According to PBE, HfCr8B12 in Immm has a highest spin magnetic moment among all atomic sites of 0.010 Bohr magnetons. According to r2SCAN, K8VO6 in Cmc21 has a highest spin magnetic moment among all atomic sites of 0.930 Bohr magnetons. According to PBE+D3(BJ), VSnS4 in P3m1 has a highest spin magnetic moment among all atomic sites of 1.093 Bohr magnetons. At the r2SCAN level, olivine-type lithium cobalt arsenate shows a highest spin magnetic moment among all atomic sites of 2.670 Bohr magnetons. According to LDA, CoGa2O4 in Fd-3m (remark: not the ground state) has a highest spin magnetic moment among all atomic sites of 2.491 Bohr magnetons. At the HSE06 level, H2NiO2 in P-3m1 (+1.5% biaxial strain in the (0001) plane) shows a highest spin magnetic moment among all atomic sites of 1.736 Bohr magnetons. Experimentally, unstrained H2NiO2 (beta, brucite type, P-3m1) has an ordered moment of 2 μB (powder, for Ni, neutron diffraction). According to r2SCAN, ramsdellite manganese dioxide (biaxially strained by +3% in the (001) plane) has a highest spin magnetic moment among all atomic sites of 2.829 Bohr magnetons. In the lab, unstrained MnO2 (P42/mnm) shows an ordered moment of 2.34 μB (for Mn). At the r2SCAN level, Mg6MnZnO8 in P4/mmm shows a highest spin magnetic moment among all atomic sites of 4.500 Bohr magnetons. According to PBE+U, MgCoCr4O8 in F-43m has a highest spin magnetic moment among all atomic sites of 2.960 Bohr magnetons. According to LDA, Li2VCrO4 in C2/m (uniaxially strained by +3% along [001]) has a highest spin magnetic moment among all atomic sites of 2.196 Bohr magnetons. At the PBEsol+U level, manganese selenide in R-3m (biaxially strained by +1% in the (0001) plane) shows a highest spin magnetic moment among all atomic sites of 4.495 Bohr magnetons. At the PBEsol+U level, rubidium nickel fluoride in P63/mmc shows a highest spin magnetic moment among all atomic sites of 1.753 Bohr magnetons. At the PBE+D3 level, NaAgCuF4 in Pc shows a highest spin magnetic moment among all atomic sites of 0.693 Bohr magnetons. According to PBE, Na2MnF4 in I4/mmm has a highest spin magnetic moment among all atomic sites of 4.374 Bohr magnetons. At the HSE06 level, Hf2ZrVTe8 in P-3m1 shows a highest spin magnetic moment among all atomic sites of 1.879 Bohr magnetons. According to vdW-DF-cx, Na4CuPdF8 in P-1 has a highest spin magnetic moment among all atomic sites of 0.675 Bohr magnetons. According to r2SCAN, Li2Mn3TeO8 in P63mc has a highest spin magnetic moment among all atomic sites of 4.030 Bohr magnetons. At the LDA level, Cs2OsBr6 in Fm-3m shows a highest spin magnetic moment among all atomic sites of 1.353 Bohr magnetons. According to PBE, Nb4MnAs in P4/mcc has a highest spin magnetic moment among all atomic sites of 0.900 Bohr magnetons. At the r²SCAN+rVV10 level, La2FeAlO6 in P4/mmm (remark: doubtful) shows a highest spin magnetic moment among all atomic sites of 2.185 Bohr magnetons. At the PBE+U level, Au2MnSiO4 in Pc shows a highest spin magnetic moment among all atomic sites of 4.610 Bohr magnetons. According to HSE06, CdCl2-type manganese chloride (remark: not the ground state) has a highest spin magnetic moment among all atomic sites of 4.520 Bohr magnetons. At the rVV10 level, VOCl in Pmmn (+0.75% biaxial strain in the (001) plane) shows a highest spin magnetic moment among all atomic sites of 1.503 Bohr magnetons, a strain energy per atom of 1.117 meV per atom and a direction-averaged in-plane stress σip (positive for tension) of 1.386 GPa. Measurements on unstrained VOCl (orthorhombic, Pmmn) find an ordered moment of 1.48 μB (for V, 4 K). At the MS2 level, H12CuSnN2O6 in P-1 (+3% (100) biaxial strain, out-of-plane dimension fixed) shows a highest spin magnetic moment among all atomic sites of 0.686 Bohr magnetons. According to PBE+U, EuPt6Ga2Al4 in Immm has a highest spin magnetic moment among all atomic sites of 6.700 Bohr magnetons. According to TPSS, Li2MnF5 in C2/c (uniaxially strained by +2% along [010]) (remark: not the ground state) has a highest spin magnetic moment among all atomic sites of 3.193 Bohr magnetons. At the PBEsol level, Cu2TiSnO6 in R3 shows a highest spin magnetic moment among all atomic sites of 0.631 Bohr magnetons. At the PBE level, VRuSi in Ima2 shows a highest spin magnetic moment among all atomic sites of 1.060 Bohr magnetons. According to PBE+U, NaMn5O8 in Pmna has a highest spin magnetic moment among all atomic sites of 4.520 Bohr magnetons. According to PBE, Ba2La2MnO6 in I4/mmm has a highest spin magnetic moment among all atomic sites of 3.588 Bohr magnetons. At the PBE+U level, MnCoNi4O8 in F-43m shows a highest spin magnetic moment among all atomic sites of 4.000 Bohr magnetons. According to PBE, CdMnTe2 in Cm has a highest spin magnetic moment among all atomic sites of 4.027 Bohr magnetons.